With r2SCAN+rVV10, we obtain for a (100) slab of α-CuV2O6 [P-1, no. 2] a surface energy of 0.83 J/m².

With r2SCAN+rVV10, for its lowest face, we obtain for Mn5Ge [Cmmm, no. 65] a surface energy of 1.66 J/m² and a work function of 4.45 eV.

With r2SCAN+rVV10, we obtain for a (11-24) slab of Lu2In [P6_3/mmc, no. 194] a surface energy of 1.33 J/m².

Calculations on diamond-cubic Ge [Fd-3m] with r2SCANh yield a volume of 22.6 Å³ per atom. Measurements on it find a volume of 22.64 Å³/atom (298 K, diffraction).

With an optimally tuned hybrid (PBE-based, with a spin-orbit correction), we obtain for cubic SrTiO3 [Pm-3m, no. 221] a calculated excess of the least direct gap over the band gap, by the optimally tuned hybrid of 0.34 eV.

With RPA, on RPBE's structures, we obtain for a (0001) slab of CaNi2Si [P6_3/mmc, no. 194] an adsorption energy of CO in the RPA of -1.12 eV.

Calculations on a S_i center in Co10GaB3 [Fm-3m, no. 225] with r²SCAN yield a binding energy of one added S atom of -0.43 eV, a volume that one added S atom takes up of 7.1 Å³ and a change of the cell's net moment with one S atom added of 1.02 μB.

With r2SCANh, we obtain for Hf7Ge(CN2)16 [C2, no. 5] a volume of 15.6 Å³ per atom.

With HSE06, we obtain for Ca2Sn3O8 [C2/m, no. 12] a calculated least direct gap of 4.60 eV.

Calculations on a (10-11) slab of Al3BC [P6_3/mmc, no. 194] with r²SCAN yield a surface energy of 1.95 J/m².

Calculations on CsErCdTe3 [Cmcm, no. 63] with HSE06 (remark: 4f levels left out) yield a calculated least direct gap of 2.30 eV and a calculated band gap with spin-orbit coupling of 2.01 eV.

Calculations on a (10-10) slab of CaZn5 [P6/mmm, no. 191] with r²SCAN (remark: on the CaZn side of (10−10), C next to Ca, H to Ca and Zn) yield a barrier to splitting gaseous CH4 in r2SCAN of 1.037 eV and a transition-state energy for splitting CH4 in r2SCAN of 1.04 eV.

With r²SCAN, we obtain for an O_i center in Ti3GaC2 MAX phase a binding energy of one added O atom of 3.03 eV and a volume that one added O atom takes up of 10.4 Å³.

With r²SCAN, we obtain for Y4CS3 [I4/mmm] a share of the equilibrium shape on {001} of 25.2 %.

Calculations on 1T-ZrSe2 [P-3m1] with r2SCAN+rVV10 yield a density of 5.38 g/cm³, an energy above competing phases of -127 meV/atom and a cohesive energy of 5.36 eV/atom. In experiments on it, the density is 5.48 g/cm³ (hexagonal) and the cohesive energy is 5.09 eV per atom (heats of formation).

Calculations on Fe5B2 [C2/c, no. 15] with r²SCAN yield a bulk modulus of 199 GPa.

Calculations on ZrPdSb [Pnma, no. 62] (compare: mixture) with RPBE against the same mixture relaxed again yield an energy in RPBE above the mixture of its competing phases of 18 meV per atom.

Calculations on LiPdPb4 [I4/mcm, no. 140] with r2SCAN+rVV10 yield a volume of 24.3 Å³ per atom.

With r2SCAN+rVV10, we obtain for a (101) slab of Sr5Au2O8 [I4/mmm, no. 139] (remark: may be polar) a surface energy of 1.45 J/m².

With r²SCAN, we obtain for LuInO3 [P6_3cm, no. 185] a shear modulus of 65 GPa and a Young's modulus of 173 GPa.

With r²SCAN, we obtain for Mn2Fe3 [C2/c, no. 15] a calculated band gap of 0.00 eV.

With PBEsol, we obtain for Mg2IrSn [P6_3/mmc, no. 194] a formation energy of -0.40 eV per atom.

Calculations on a (110) slab of CdTe with r²SCAN (remark: on (110), C next to Cd, H to Cd and Te) yield a barrier to splitting adsorbed CH4 in r2SCAN of 2.40 eV, a barrier to splitting gaseous CH4 in r2SCAN of 2.298 eV and a transition-state energy for splitting CH4 in r2SCAN of 2.30 eV.

Calculations on a (10-17) slab of Co3Ru4 [R-3m, no. 166] with r²SCAN (remark: perhaps lowered by a distortion) yield a surface energy of 2.38 J/m².

With r²SCAN, we obtain for Sc4V2O9 [P-3c1, no. 165] a bulk modulus of 196 GPa.

Calculations on Th2Ru12P7 [P-6, no. 174] with r²SCAN yield a calculated band gap of 0.00 eV.

With the study of a defect (r2SCAN, against HSE06's band edges), we obtain for a Cl_i center in n = 3 Ruddlesden–Popper Sr4Ti3O10 a defect's formation energy in mid-gap, under the growth that favours it of 3.98 eV and an interstitial's formation energy in mid-gap, from its element of 2.20 eV.

Calculations on GaSiTe [R-3m, no. 166] with r²SCAN yield a density of 4.53 g/cm³, an energy above competing phases of 28 meV/atom and a cohesive energy of 3.53 eV/atom.

With r²SCAN, we obtain for Pd5Al3 [I4/mmm, no. 139] a density of 8.87 g/cm³, an energy above competing phases of 61 meV/atom, a cohesive energy of 4.70 eV/atom and a states at Fermi level of 0.34 per eV per atom. When Pd5Al3 (Pbam) is measured, the density is 9.073 g/cm³ (X-ray).

Calculations on a (10-10) slab of K6CdO4 [P6_3mc, no. 186] with r2SCAN+rVV10 yield an ionization energy of 2.12 eV.

Calculations on Ta on W's site in Y2WO6 [P2/c] with r2SCAN, against HSE06's band edges yield a defect's donor level, below the conduction-band bottom of 3.86 eV, a defect's acceptor level, above the valence-band top of 1.16 eV and a defect's deepest level, from the nearer band edge of 1.16 eV.

With r²SCAN, we obtain for Y3FeGe3 [C2/m, no. 12] a largest atomic moment of 2.59 μB, a magnetisation of 0.00 T, a size of the spin polarisation at Fermi level of 0.00 % and a lead of parallel spins over the best other order of -91 meV per magnetic atom.